First-principles data

InHF2 (P4/mmm)
functional: PBE
calculated largest gap near EF: 0.961 eV
calculated E_LUMO − E_HOMO: 0.961 eV

LiBO2 (I-42d), neutral O interstitial, 32-atom cell
functional: PBE0@PBE
calculated largest gap near EF: 8.867 eV
calculated E_LUMO − E_HOMO: 8.867 eV
experiment: undoped LiBO2 (P21/c): optical gap = 7.56 eV (vacuum-UV transmission cutoff)